- RhCo (P$\bar{6}$m2, no. 187): PBEsol V/N 12 Å³ per atom
- MoSTe (P3m1, no. 156), +1% isotropic strain within the (0001) plane: rev-vdW-DF2 V/N 22 Å³ per atom
- HfZrNbN3 (I4mm), -2% biaxial strain in the (110) plane: PBEsol V/N 11 Å³ per atom
- Li$_{13}$Sn$_5$ (P$\bar{3}$m1, no. 164): LDA V/N 17 Å³ per atom [expt.: volume 18.20 Å³/atom (diffraction)]
- CsCu$_2$Br$_3$ (Cmcm, no. 63), under uniaxial strain of +0.5% in the [010] direction: PET-OMAD-S (machine-learned potential) V/N 28 Å³ per atom [expt.: unstrained CsCu2Br3 (Cmcm): volume 29.52 Å³/atom (diffraction)]
- macedonite (PbTiO$_3$), +1.6% isotropic strain within the (001) plane: PBEsol V/N 13 Å³ per atom [expt.: unstrained PbTiO3 (P4mm): volume 12.67 Å³/atom (158 K, diffraction)]
- HfSi$_5$C$_6$ (P3m1, no. 156): PBEsol V/N 11 Å³ per atom
- Sb$_2$O$_3$ (Pccn, no. 56): PBEsol V/N 16 Å³ per atom [expt.: volume 16.50 Å³/atom (diffraction)]
- NaLaAsI (P4/mmm, no. 123): PBE V/N 32 Å³ per atom
- simple cubic Bi (Pm-3m): PBEsol V/N 33 Å³ per atom [expt.: Bi (R-3m): volume 35.39 Å³/atom (diffraction)]
- Er3Co13Al2 (R-3m): PBE V/N 14 Å³ per atom
- Hg$_3$Bi$_2$ (P$\bar{3}$m1, no. 164): PET-OMat-S (machine-learned potential) V/N 30 Å³ per atom